With r²SCAN, we obtain for a Cl dopant on a Se site in a sheet of ordered MoS₀.₅Se₀.₅Te (on 1 of 6 sublattice sites) a lattice constant a of 3.401 Å, a lattice constant b of 5.867 Å, a height between the outermost atoms of 3.803 Å, a mean distance from the doped site to its 3 nearest neighbours of 2.478 Å and a change in area per atom of 0.449 %. With r²SCAN, we obtain for CuGa₂S₃Br (#1) a lattice constant a of 3.699 Å, a lattice constant b of 6.512 Å, a lattice constant c of 6.635 Å, a density of 4.157 g/cm³, a mean distance to the nearest neighbour of 2.280 Å and a mean distance from Br to its 2 nearest neighbours of 2.446 Å. Calculations on ordered Sr₀.₅Ca₀.₅TiO₃ (#121) with r²SCAN yield a lattice constant a of 5.443 Å and a lattice constant c of 7.842 Å. Calculations on Cu2ZnSiTe4 (Fmm2) with PBEsol yield a lattice constant a of 8.408 Å, a lattice constant b of 8.415 Å, a lattice constant c of 11.78 Å, a density of 5.826 g/cm³, a mean distance to the nearest neighbour of 2.548 Å and a mean distance from Cu to its 4 nearest neighbours of 2.529 Å. Experimentally, Cu2ZnSiTe4 (tetragonal) has a density of 5.795 g/cm³ (from X-ray cell). With r²SCAN, we obtain for an In dopant on an Al site (site 4 of 5) in ordered Ga₀.₃₇₅Al₀.₆₂₅P₀.₂₅As₀.₇₅ (#160) (on 1 of 15 sublattice sites) a lattice constant a of 3.988 Å, a lattice constant c of 78.18 Å, a mean distance from the doped site to its 4 nearest neighbours of 2.594 Å and a change in volume per atom of 0.960 %. With r²SCAN, we obtain for Nb₃CN₂ (#155) a lattice constant a of 5.220 Å and a lattice constant c of 16.49 Å. Calculations on La3Pt3Ni (Imm2) with r²SCAN yield a lattice constant a of 4.074 Å, a lattice constant b of 4.332 Å, a lattice constant c of 18.69 Å, a density of 10.68 g/cm³, a mean distance to the nearest neighbour of 2.757 Å and a shortest distance between two atoms of 2.427 Å. Calculations on a Mo dopant on a Hf site in cotunnite HfO₂ (#62) (on 1 of 8 sublattice sites) with r²SCAN yield a lattice constant a of 5.521 Å, a lattice constant b of 3.321 Å, a lattice constant c of 6.507 Å, a mean distance from the doped site to its 9 nearest neighbours of 2.311 Å and a change in volume per atom of 0.331 %. With r²SCAN, we obtain for a Sb dopant on a Si site in chalcopyrite MgSiAs₂ (on 1 of 16 sublattice sites) a lattice constant a of 5.929 Å, a lattice constant c of 10.80 Å, a mean distance from the doped site to its 4 nearest neighbours of 2.673 Å and a change in volume per atom of 1.442 %. With r2SCAN+rVV10, we obtain for a N dopant on a Se site (site 5 of 7) in W₃ReSSe₇ (#6) (7.14% N-doped) a lattice constant a of 5.629 Å, a lattice constant b of 3.272 Å, a lattice constant c of 12.99 Å, a mean distance from the doped site to its 3 nearest neighbours of 2.015 Å and a change in volume per atom of -2.074 %. Calculations on Heusler Ni₂MnIn with PBEsol yield a lattice constant a of 5.959 Å. Experiment gives it a = 6.071 Å (L2_1, X-ray diffraction). Calculations on tavorite-type LiNiSO₄F with HSE06 yield a lattice constant a of 5.127 Å, a lattice constant b of 5.386 Å and a lattice constant c of 7.217 Å. Calculations on a Cu dopant on an Ag site in Ca₂AgGa₃Ge₄ (#115) (25% Cu-doped) with PBEsol yield a lattice constant a of 4.504 Å, a lattice constant c of 9.961 Å, a mean distance from the doped site to its 4 nearest neighbours of 2.486 Å and a change in volume per atom of -1.032 %. Calculations on CsCu3O2 (P-3m1) with HSE06 yield a lattice constant a of 5.288 Å and a lattice constant c of 5.595 Å. When it is measured, a = 5.25, c = 5.442 Å (diffraction). Calculations on Nb₃Co₈Al (#156) with r²SCAN yield a lattice constant a of 4.762 Å and a lattice constant c of 7.806 Å. Calculations on Cu substituting for V in MgV2O5 (Cmcm) (1 in 12) with r²SCAN yield a lattice constant a of 3.658 Å, a lattice constant b of 9.999 Å, a lattice constant c of 11.02 Å, a mean distance from the doped site to its nearest neighbour of 1.734 Å and a change in volume per atom of -0.095 %. With r²SCAN, we obtain for a Ge dopant on a P site (site 1 of 2) in ordered GaP₀.₅As₀.₂₅Sb₀.₂₅ (#17) (on 1 of 8 sublattice sites) a lattice constant a of 5.675 Å, a lattice constant b of 11.46 Å, a lattice constant c of 5.660 Å, a mean distance from the doped site to its 4 nearest neighbours of 2.453 Å and a change in volume per atom of 0.723 %. With PBEsol, we obtain for an Ag dopant on a Cr site in A15 Cr₃Ge (on 1 of 24 sublattice sites) a lattice constant a of 4.558 Å, a mean distance from the doped site to its 14 nearest neighbours of 2.703 Å and a change in volume per atom of 1.957 %. Calculations on CaYRh₄Ge₄ (#123) with r²SCAN yield a lattice constant a of 4.128 Å and a lattice constant c of 10.34 Å. Calculations on In substituting for Cd (next to 4 Te) in Cd3Hg2STe4 (P1) (1 in 9) with r²SCAN yield a lattice constant a of 4.544 Å, a lattice constant b of 6.435 Å, a lattice constant c of 12.13 Å, a mean distance from the doped site to its 4 nearest neighbours of 2.841 Å and a change in volume per atom of 1.248 %. With r²SCAN, we obtain for Hf₂FeIr (#123) a lattice constant a of 4.530 Å and a lattice constant c of 3.252 Å. Calculations on a Ge dopant on an Al site (12-fold site) in Mn₂CoAl₃ (#123) (on 1 of 12 sublattice sites) with PBEsol yield a lattice constant a of 2.756 Å, a lattice constant c of 9.634 Å, a mean distance from the doped site to its 12 nearest neighbours of 2.622 Å and a change in volume per atom of -0.354 %. With r²SCAN, we obtain for BaPtIn₂ (#63) a lattice constant a of 4.546 Å, a lattice constant b of 11.82 Å, a lattice constant c of 8.061 Å, a density of 8.621 g/cm³, a mean distance to the nearest neighbour of 2.906 Å and a shortest distance between two atoms of 2.792 Å. Calculations on ScHfZn₂ (#123) with r²SCAN yield a lattice constant a of 3.272 Å and a lattice constant c of 6.723 Å.